First-principles data

r2SCAN meta-GGA predicts that BeCu2Li3 (Pmm2, orthorhombic) has a ΔEf of 0.07 eV atom⁻¹.
r2SCAN meta-GGA predicts that Na5Ca2Al(PO4)4 (Cc) has a maximum shear piezoelectric coefficient of 15.0 pC/N and a maximum thickness-shear electromechanical coupling coefficient k² of 6.9 %.
r2SCAN meta-GGA predicts that ThIrSi (P63/mmc) has an Allen-Dynes logarithmic average frequency ωln calculated with the r2SCAN functional of 5.8 meV, a r2SCAN London penetration depth λL in the clean limit of 85 nm, a ξ0 (clean limit, r2SCAN) of 9 nm, a r2SCAN superconducting gap anisotropy on the Fermi surface of 50 % and an electron–phonon coupling constant times mean square phonon energy in r2SCAN of 260 meV².
r2SCAN meta-GGA gives Hg2Cd (P6222) a ΔEf of 0.02 eV atom⁻¹.
r2SCAN+rVV10 gives RbKLuF5 (C2/m) an average volume per atom of 17.1 Å³ per atom.
r2SCAN+rVV10 gives HCl (P63/m) an average volume per atom of 18.9 Å³ per atom. In experiments on HCl (Cmc21), the volume is 19.77 Å³/atom (diffraction).
r2SCAN+rVV10 gives cesium tin bromide (CsSnBr3) (Imma, orthorhombic) a ρ of 4.28 g/cc and a cohesive energy Ec of 3.09 eV atom⁻¹.
HSE06 hybrid DFT gives lead tellurite (PbTeO3) (R3m, rhombohedral) a calculated lowest direct bandgap of 4.51 eV and a ρ of 5.33 g/cc. In experiments on PbTeO3 (cubic), the density is 7.39 g/cm³ (directly measured density).